Yb in Fm-3m | r2SCAN+D3(BJ) | cell volume per atom: 37.7 Å3/atom; vs expt.: Yb (P63/mmc): volume 41.63 Å³/atom (diffraction)
LiDyPd4 in F-43m | GGA-PBEsol | cell volume per atom: 17.2 Å3/atom